Simulation summary

crystal	symmetry	case	lab value	method	remark	result
Ni4GeSi3	Amm2	-	-	LAK	-	D(E) averaged from about 0.4 eV below to about 0.4 eV above E_F 0.272 states/eV per atom
CdI2-type FeBr2	-	2D sheet, 1L	-	rVV10	-	work function 5.4 eV
fcc Cu	-	substitutional Ru dopant (RuCu), 1 out of 27	-	PW91	-	D(E) averaged from about 0.4 eV below to about 0.4 eV above E_F 0.374 states/eV per atom
Sb2Te3	Immm	substitutional Bi on the Te site (BiTe) (site 2 of 4), 8.33% Bi substitution	-	GGA-PBEsol	-	a 4.443 Å; unit cell dimension b 6.244 Å; c 22.12 Å; doped-site bond distance d_avg, averaged over the 6 nearest neighbours 3.136 Å; volumetric strain based on volume per atom 0.225 %
CoNiSi2As2	R3m	neutral Si vacancy defect (VSi) (next to 6 As, 3 Co and 1 Ni), 24-atom supercell, referenced to the pure elements	-	RPBE	doubtful: it includes the strain energy of another functional's geometry	formation energy -0.1 eV
WS2	-	neutral S vacancy defect (VS) in a sheet, periodic cell with 36 atoms	-	DFT-LDA	-	ionization potential 6.0 eV
(110) In6Al surface	C2/m	9.6 Å thick	-	r²SCAN+D3(BJ)-ATM	doubtful	D(E) averaged from about 0.2 eV below to about 0.2 eV above E_F 0.361 states/eV per atom
CdO	F-43m	(110) surface, 7.2 Å film	bulk CdO (Fm-3m): optical gap = 2.5 eV (direct)	GGA-PBE	-	calculated E_gap 0.6 eV
Co2Pd	-	(110)-oriented film, thickness ≈ 7 Å, indexed as {100} in the underlying cubic cell, Cu substituted for the outermost Pd	-	GGA-PBE	-	net magnetic moment μ 1.2 μB/atom
InGa3As4	Cm	(010) surface, 4.1 Å film	-	GGA-PBEsol	-	average nearest-neighbour interatomic distance 2.434 Å; separation of the film's two opposite outermost atomic planes 2.860 Å; minimum distance between any two atoms 2.411 Å
3R graphite (C)	-	substitutional B dopant (BC), 3.12% B substitution	-	rev-vdW-DF2	-	a 2.478 Å; c 9.899 Å; doped-site bond distance d_avg, averaged over the 3 nearest neighbours 1.491 Å; volumetric strain based on volume per atom 1.096 %
(100) Ag2CuSn surface	Pmn2_1	9.2 Å thick	-	GGA-PBEsol	-	average nearest-neighbour interatomic distance 2.772 Å; separation of the film's two opposite outermost atomic planes 7.124 Å; minimum distance between any two atoms 2.676 Å
HfNbS4	P-3m1	neutral S vacancy defect (VS) (next to 3 Nb), 24-atom supercell, referenced to the pure elements	-	PBE+D3(BJ)	-	formation energy 2.7 eV
TiSi2	-	(001)-oriented film, ≈11 Å thick, Ti → Zr substitution at the outermost Ti sites	-	GGA-PBE	-	work function 3.3 eV
(11-20) Be surface	P6_3/mmc	6.8 Å thick	Be (hcp, P63/mmc): mean surface energy = 1 J/m²	r²SCAN	doubtful: it includes the strain energy of another functional's geometry	specific surface energy 2.2 J/m^2
beta-ZrNCl	-	-	volume = 17.29 Å³/atom (diffraction)	PBE+D3(BJ)	-	volume per atom 17 Å3/atom
SnPtS2Te2	P2/m	substitutional Br on the Te site (BrTe), 25% Br substitution	-	rev-vdW-DF2	-	a 5.896 Å; unit cell dimension b 3.853 Å; c 6.629 Å; volumetric strain based on volume per atom 0.147 %
(110) chalcopyrite CuInSe2 surface	-	8.3 Å thick	bulk CuInSe2 (chalcopyrite, I-42d): band gap = 1.04 eV (300 K)	DFT-LDA	-	calculated E_gap 0.5 eV
YScGeSiO7	P1	-	-	GGA-PBE	doubtful	m_h* (harmonic average over directions) 2.493 m0
NaNCO	Cm	-	-	HSE06@PBE	-	calculated E_gap 5.8 eV
SnGeO4	I-4m2	substitutional Bi on the Sn site (BiSn), 1 out of 5	-	r²SCAN	-	a 3.897 Å; c 9.814 Å; doped-site bond distance d_avg, averaged over the 6 nearest neighbours 2.166 Å; volumetric strain based on volume per atom 3.067 %
Cu2ZnSnS4	I-4	-	a = 5.424, c = 10.861 Å (kesterite)	GGA-PBE	-	a 5.475 Å; c 10.94 Å
WGe	P213	(001) surface, 10.0 Å film	-	GGA-PBEsol	doubtful: it includes the strain energy of another functional's geometry	specific surface energy 2.0 J/m^2
Nb2CN	P3m1	(11-20) surface, 9.8 Å film	-	PET-OMat-S (machine-learned potential)	-	specific surface energy 1.4 J/m^2